## hexagonal ordered Ba0.5Sr0.5MnO3 (#187)
PBEsol results
remark: not the ground state
volume: 13 Å³ per atom

## orthorhombic Ti4Ta2NbVSi8 (#65)
PBE results
volume: 15 Å³ per atom

## rhombohedral ordered Hg0.2Zn0.8Se0.2S0.4Te0.4 (#160)
Stillinger-Weber (force field) results
volume: 25 Å³ per atom

## rhombohedral V3Cr3Si2 (#155)
PBEsol results
volume: 12 Å³ per atom

## monoclinic HfZrN2S (#8)
r2SCAN results
volume: 14 Å³ per atom

## orthorhombic Ca12Bi2PSb3O3 (#42)
SevenNet-0+D3(BJ) (machine-learned potential) results
volume: 25 Å³ per atom

## hexagonal TiIn (#187)
PBE results
volume: 20 Å³ per atom

## rhombohedral ordered In0.5Ga0.5Bi (#166)
WC results
volume: 28 Å³ per atom

## tetragonal ordered Sn0.5Si0.5O2 (#109)
PBE results
volume: 10 Å³ per atom

## rutile stannic oxide (#136)
LDA results
volume: 12 Å³ per atom
measured: volume 11.92 Å³/atom (diffraction)

## cubic calcium chromite (#227)
PBEsol results
volume: 12 Å³ per atom
measured: CaCr2O4 (Pmmn): volume 11.79 Å³/atom (diffraction)

## delta-tungsten mononitride
PBE results
volume: 10 Å³ per atom
measured: volume 10.23 Å³/atom (diffraction)